First-principles data

compound & space group & case & method & remark & result & experiment \\
\hline
Rb2Pd3Se4 & Fddd & (010) facet, 8.3 Å thin film & PBEsol & - & surface energy 0.8 J/m² & - \\
TiNbSi4 & Pmma & Ga atom occupying a Si lattice site (site 1 of 4), 6.25% Ga-doped & PBEsol & - & lattice constant a 3.585 Å; lattice constant b 3.530 Å; lattice constant c 13.62 Å; mean distance from the doped site to its 12 nearest neighbours 2.744 Å; change in volume per atom 0.515 % & - \\
WMo2 & Fmmm & (001) facet, 6.7 Å thin film & PBE & - & mean distance to the nearest neighbour 2.682 Å; distance between the film's outermost nuclei 4.328 Å; shortest distance between two atoms 2.682 Å & - \\
IrAl3 & R-3m & (11-20) facet, 7.2 Å thin film & PBEsol & - & work function 4.4 eV & - \\
In4GaAs5 & Imm2 & - & PBE & - & formation energy -0.3 eV per atom & - \\
Ca2Pb3Sn3 & P-4m2 & - & r2SCAN & - & calculated band gap 0.0 eV & - \\
Pb2SeTe & P-1 & - & rSCAN & - & calculated widest gap near the Fermi level 0.680 eV; calculated gap between filled and empty levels 0.680 eV & PbSe0.5Te0.5 (alloy, Fm-3m): band gap 0.3 eV (300 K, optical gap) \\
c-elemental silicon & - & neutral Cu interstitial, supercell size: 54 atoms, reference: pure elements & WC & doubtful: it includes the strain energy of another functional's geometry & formation energy 1.4 eV & - \\
YRe2SiC & Cmcm & - & PET-OMat-S (machine-learned potential) & - & formation energy -0.5 eV per atom & - \\
Sn3S3Te2Se & - & sheet & SevenNet-l3i5 (machine-learned potential) & - & formation energy -0.3 eV per atom & - \\
CdHgSTe & R3m & - & PBEsol & - & formation energy -0.3 eV per atom & - \\
TiVC2 & P4/mmm & Sc atom occupying a Ti lattice site, on 1 of 8 sublattice sites & PBEsol & - & density of states within about 0.4 eV of the Fermi level 0.391 states/eV per atom & - \\
C11b FeAl2 & - & - & r²SCAN+rVV10 & - & calculated band gap 0.3 eV & - \\
NbV & - & slab cut parallel to the (010) plane, around 14 Å thick, {110} surface in the parent cubic setting, substitutional Ti on the outermost V sites & PBEsol & - & density of states within about 0.2 eV of the Fermi level 1.546 states/eV per atom & - \\
Bi2Sb2TeSe5 & - & 2D slab & PBE+D3(BJ) & doubtful & ionization potential 5.8 eV & - \\
cubic potassium bromoplatinate & - & (111) facet, 11.5 Å thin film & SCAN & - & ionization potential 6.5 eV & - \\
GeSi5 & Imm2 & (100) facet, hydrogen-terminated film, 5.8 Å thick & LDA & doubtful: it includes the strain energy of another functional's geometry & surface energy relative to the bulk and H2 molecules 0.134 J/m² & - \\
CsRbPdCl6 & F-43m & - & r2SCAN & doubtful: it includes the strain energy of another functional's geometry & energy of mixing from Rb2PdCl6 and Cs2PdCl6 in the Fm-3m structure 3.605 meV/atom & - \\
In4Ga2Se5S & Cm & - & PBE+D3(BJ) & - & lattice constant a 16.50 Å; lattice constant b 3.903 Å; lattice constant c 12.14 Å; density 5.259 g/cm³; mean distance to the nearest neighbour 2.551 Å; β of the conventional cell 124.1 ° & - \\
Hf3Ti3C2N4 & Cm & neutral vacant Ti site (next to 3 C and 3 N), 36-atom simulation cell & r2SCAN & - & mean outward shift of the defect site's first shell of neighbours 0.112 Å; largest shift of a host atom 0.157 Å & - \\
MnFe2Co2Ni7 & Pmmm & Cu atom occupying a Ni lattice site (site 2 of 5), 7.14% Cu-doped & PBE & - & density of states within about 0.4 eV of the Fermi level 0.859 states/eV per atom; spin polarisation near the Fermi level -41.14 %; net spin moment of the cell 32.36 μB; largest spin moment on one atom 3.268 μB & - \\
CdZn4S5 & R3m & - & MACE-MPA-0 (machine-learned potential) & - & elastic constant C44 21.87 GPa & - \\
WGeSi & Cm & - & PBEsol & - & lattice constant a 12.21 Å; lattice constant b 4.606 Å; lattice constant c 4.618 Å; density 11.12 g/cm³; mean distance to the nearest neighbour 2.626 Å; β of the conventional cell 101.0 ° & - \\
GaAlO3 & Pmn2_1 & (100) facet, 6.1 Å thin film & PBE & doubtful: it includes the strain energy of another functional's geometry & surface energy 0.9 J/m² & - \\
cubic gallium monophosphide & - & (110) facet, 9.7 Å thin film & PBEsol & - & electron affinity 4.5 eV & electron affinity 3.45 eV (single crystal, (110) face, cleaved surface, approximate preliminary value, photoemission) \\
RuCoAl2 & P4/mmm & (110) facet, 8.2 Å thin film & PBEsol & - & work function 4.9 eV & - \\
Ga2AlP3 & P3m1 & neutral Ga vacancy (site 2 of 2), 24-atom cell, from the pure elements & PBE & - & formation energy 4.2 eV & - \\
β-cobalt monoaluminide & - & - & LDA & - & lattice constant a 2.794 Å; density 6.543 g/cm³; mean distance to the nearest neighbour 2.419 Å; shortest distance between two atoms 2.419 Å & a = 2.86 Å, density 6.04 g/cm³ (cubic, theoretical density) \\
beta-lithium orthophosphate & - & neutral vacant P site, 32-atom simulation cell & rSCAN & - & calculated widest gap near the Fermi level 3.014 eV; calculated gap between filled and empty levels 1.362 eV & undoped Li3PO4 (Pnma): optical gap 8.16 eV (single crystal, 293 K, optical absorption edge at K = 100 cm-1) \\
In3AlPAs3 & R3m & - & LDA & - & lattice constant a 4.162 Å; lattice constant c 40.79 Å & - \\
IrPtAg2 & Pmm2 & - & PBEsol & - & spin polarisation near the Fermi level -4.32 %; largest spin moment on one atom 0.164 μB & - \\
Bi3SbSe2Te4 & Cm & (010) facet, 8.6 Å thin film & PBE & doubtful: it includes the strain energy of another functional's geometry & surface energy 0.4 J/m² & - \\